Crystal, Symmetry, Case, Functional, Volume per atom [A^3/atom], expt.
tetragonal Ru₂TaTi, "P4/mmm, no. 123", -, WC, 15, -
Sr2AlNbO6, P4/mmm, -, SevenNet-l3i5 (machine-learned potential), 13, -
monoclinic GeSi₃TaZr₃, "Pm, no. 6", -, vdW-DF-cx, 17, -
orthorhombic AuCuSn₈, "C222, no. 21", -, PBE, 26, -
tetragonal O₂PbSV, "P4/mmm, no. 123", P = 9 GPa, PBE, 14, -
trigonal titanium(IV) oxide, "P3₂21, no. 154", -, Buckingham (force field), 21, TiO2 (P42/mnm): volume 10.39 Å³/atom (diffraction)
trigonal Al₃CuIr, "P3m1, no. 156", ε_biax = -3.6% in the (101̄0) plane, PBE, 15, -
YNiGa3, Pnma, -, PBE, 18, -